First-principles data

We ran vdW-DF3-opt1 on monoclinic BiSbP2Te6 (#8) and found that its volume is 29.8 Å³ per atom.
When tetragonal TaRu4Al3 (#123) is calculated with HISS, the volume is 13.6 Å³ per atom.
When trigonal ordered NbWS3.5Se0.5 (#156) is calculated with rev-vdW-DF2, the volume is 18.9 Å³ per atom.
When rhombohedral Be2Mg3Se2Te3 (#160) ((0001) plane strained biaxially by +2%) is calculated with PET-OMat-S (machine-learned potential), the volume is 27.6 Å³ per atom.
We ran DFT (r2SCAN) on RbKHgSb (P-6m2) and found that its volume is 38.9 Å³ per atom.
We ran HISS on orthorhombic CoZn (#59) (remark: doubtful: it relaxed to a cell whose proportions differ from the given one's by over 8%) and found that its volume is 13.5 Å³ per atom.
When triclinic C10H4O2S4 (#2) is calculated with HSE06+D3, the volume is 13.4 Å³ per atom. As measured, C10H4O2S4 (P-1) has a volume of 12.97 Å³/atom (173 K, diffraction).
When Mn2CuC (R-3m) is calculated with DFT (r2SCAN), the volume is 11.0 Å³ per atom.
We ran MACE-MPA-0 (machine-learned potential) on orthorhombic Y2Ni2Si (#71) and found that its volume is 18.0 Å³ per atom.
We ran DFT (PBEsol) on monoclinic Ca2YRuO6 (#12) (remark: not the ground state) and found that its volume is 12.7 Å³ per atom.
We ran DFT (PBEsol) on tetragonal Ti4CoCu8Al3 (#123) (under an applied pressure of 16 GPa) and found that its volume is 12.0 Å³ per atom.
When HfTa2N (P4/nmm) is calculated with hybrid DFT (HSE06), the volume is 15.1 Å³ per atom.
When tetragonal CaAl2Te4 (#97) is calculated with DFT (PBEsol), the volume is 30.3 Å³ per atom.
We ran DFT (PBEsol) on Y4CoCuS2 (Amm2) (+1.5% biaxial strain in the (001) plane) and found that its volume is 20.7 Å³ per atom.
When trigonal K2LiCrH6 (#164) is calculated with MACE-MPA-0 (machine-learned potential), the volume is 14.0 Å³ per atom.
When In2Al2STe3 (P3m1) is calculated with r2SCAN+D3(BJ), the volume is 31.1 Å³ per atom.
We ran PET-MAD-S 1.6 (machine-learned potential) on monoclinic Sc4ZrS (#15) (under an applied pressure of 2 GPa) and found that its volume is 22.6 Å³ per atom.
When Ca4RhAg3 (R-3m) is calculated with hybrid DFT (HSE06), the volume is 24.4 Å³ per atom.
We ran hybrid DFT (HSE06) on AlB4N5 (I-4) and found that its volume is 6.6 Å³ per atom.
When β-NbPt3 is calculated with PET-OMat-S (machine-learned potential), the volume is 16.0 Å³ per atom. Measurements on it find a volume of 15.35 Å³/atom (diffraction).
We ran MACE-MPA-0+D3(BJ) (machine-learned potential) on PbRuO3 (P21/m) (at 2 GPa) (remark: doubtful: it relaxed to a cell whose proportions differ from the given one's by over 8%) and found that its volume is 13.1 Å³ per atom.
We ran DFT (PBEsol) on tetragonal FeNi5As (#123) (under an applied pressure of 2.5 GPa) and found that its volume is 11.5 Å³ per atom.
We ran DFT (PBEsol) on hexagonal ordered Si0.5Sn0.5 (#194) and found that its volume is 21.9 Å³ per atom.
We ran EAM (force field) on tetragonal Co2PdNi4 (#107) and found that its volume is 11.6 Å³ per atom.